Computed values

DFT (LDA) predicts that CaMgLaWO6 [Cm] has a DOS near EF (about ±0.2 eV) of 0.481 states/eV per atom. PET-OMat-S (machine-learned potential) gives C2PSbZr4 [P-6m2] a G_VRH of 81.93 GPa, an E_Hill of 207.4 GPa, a single-crystal elastic constant C11 of 236.8 GPa, a single-crystal elastic constant C12 of 92.46 GPa, a single-crystal elastic constant C13 of 104.8 GPa and a single-crystal elastic constant C33 of 249.8 GPa. DFT (LDA) gives Al3As2SbSe3Zn3 [Cm] a formation energy per atom of -0.53 eV/atom. PET-OMat-S (machine-learned potential) gives Ag2PdY3 [P4/mmm] a single-crystal elastic constant C44 of 29.49 GPa, a Poisson's ratio (Voigt–Reuss–Hill average) of 0.367, a longitudinal wave speed cL in a polycrystal of 3.700 km/s, a shear sound speed (polycrystalline) of 1.698 km/s and a θD from elastic constants of 199.3 K. DFT-HSE06 gives In2Mg2Sr [I4/mmm] (remark: without LO-TO splitting) a highest-frequency Γ mode without LO–TO splitting of 287 cm-1. DFT-HSE06 gives ramsdellite titanium dioxide [Pnma] (at p = 5 GPa) a frequency of the lowest Γ-point optical mode (negative values denote imaginary frequencies) of 73.45 cm-1. DFT-HSE06 predicts that Al2As5Ga4P [Cm] has a computed energy band gap of 1.85 eV. DFT-r2SCAN gives Al3BSb4 [R3m] (at p = 0.5 GPa) (remark: without LO-TO splitting) a highest-frequency Γ mode without LO–TO splitting of 547 cm-1. DSH gives CaMgS2 [P4/mmm] a computed direct band gap of 3.687 eV. DFT-HSE06 gives CaGa2Li2Sc [P-3m1] (under biaxial strain of +4.5% in the (0001) plane) a DOS near EF (about ±0.2 eV) of 0.491 states/eV per atom, a total energy per atom referenced to zero strain of 30.03 meV/atom and an average in-plane stress (tensile positive) of 4.614 GPa. LAK predicts that tetragonal SrC2 [I4/mmm] (-4.5% biaxial strain in the (001) plane) has a mean atomic volume of 17.8 Å^3/atom. Experimentally, unstrained SrC2 (I4/mmm) has a volume of 19.09 Å³/atom (diffraction). PET-OMat-S (machine-learned potential) gives Al3Ge2PdZr3 [P-62m] a mean atomic volume of 17.7 Å^3/atom. PET-MAD-S 1.6 (machine-learned potential) predicts that GeSiSn [Cm] has a mean atomic volume of 25.5 Å^3/atom. DFT-r2SCAN predicts that Hg3SnTe5Zn [R3m] has a conduction-band effective mass of 0.07 m_0. DFT-r2SCAN predicts that AsBGa3N3 [P3m1] (remark: without LO-TO splitting) has a highest-frequency Γ mode without LO–TO splitting of 888 cm-1. WC predicts that CoFeSi2Sr [I-4m2] (+2.25% (001) biaxial strain, out-of-plane dimension fixed) has a DOS near EF (about ±0.2 eV) of 0.577 states/eV per atom.